Computed values

C$_{3}$H$_{3}$IN$_{2}$O$_{3}$ [P2$_{1}$/m, #11] by HSE06+D3 => calculated band gap 3.92 eV
GaNiO$_{6}$Sc$_{2}$ [R3, #146] by HSE12s => calculated band gap 0.00 eV
La$_{3}$Lu$_{2}$O$_{9}$Y [P3m1, #156] by PBE0 => calculated band gap 6.11 eV
Cl$_{6}$MgTi [P3, #143] by HISS => calculated band gap 3.19 eV
MgLa3O [Pm-3m] by rSCAN => calculated band gap 0.00 eV
CClN [I4mm, #107], pressurized to 1.5 GPa by r2SCAN+rVV10 => calculated band gap 5.27 eV
GeS$_{2}$Se$_{2}$Zn$_{3}$ [Cmmm, #65] by HSE => calculated band gap 0.00 eV
BaBi$_{2}$Mg [I4/mmm, #139] by r²SCAN => calculated band gap 0.00 eV
GeMn$_{2}$ [P6$_{3}$/mmc, #194], spin polarisation off by HSE12s => calculated band gap 0.00 eV
TaV$_{7}$ [I4/mmm, #139], [001], [100] shear strain component = +4.5% by HSE12s+SOC => calculated band gap 0.00 eV
SrMg3PbN4 [P1], Cm order with 46% unlike pairs by evGW@r2SCAN (remark: doubtful: a label or description may not fit the structure that was computed) => calculated band gap 1.41 eV
tetragonal NbO$_{4}$Y by evGW0@r2SCAN => calculated band gap 6.17 eV; vs observed: NbO4Y (C2/c): band gap = 4.1 eV
C$_{2}$O$_{6}$P$_{2}$Te$_{2}$ [C2/c, #15], pressurized to 6 GPa by HSE06+D3 => calculated band gap 2.47 eV
Al$_{2}$Fe$_{2}$NiRhTi$_{2}$ [P$\bar{4}$m2, #115] by GGA-PBEsol => calculated band gap 0.00 eV
N$_{4}$SiY$_{2}$Zn [I$\bar{4}$2m, #121] by MS0 => calculated band gap 1.11 eV
Hf$_{2}$NbSe$_{2}$Te$_{4}$ [P3m1, #156] by HSE => calculated band gap 0.00 eV
AsGeLa$_{4}$Te$_{2}$ [P2/m, #10], (010) plane strained biaxially by -0.5% by GGA-PBEsol => calculated band gap 0.00 eV
Bi$_{2}$CdS$_{4}$ [R$\bar{3}$m, #166], uniaxial strain ε = +0.75% along [1$\bar{1}$00] by rev-vdW-DF2 => calculated band gap 0.72 eV
As$_{4}$GeMgSiZn [I$\bar{4}$, #82] by HSE => calculated band gap 1.73 eV
B$_{2}$Co$_{3}$ [Imma, #74] by GGA-PBEsol => calculated band gap 0.00 eV
CPbY$_{3}$ [Pm$\bar{3}$m, #221] by r²SCAN => calculated band gap 0.00 eV
Al$_{6}$CoCu$_{3}$ [P3m1, #156] by r2SCAN-L => calculated band gap 0.00 eV
ZnAl2GeO6 [R3] by GGA-PBEsol => calculated band gap 3.42 eV
O$_{2}$V [Fmm2, #42] by SOGGA => calculated band gap 0.00 eV; vs observed: O2V (monoclinic M1, P21/c): band gap = 0.6 eV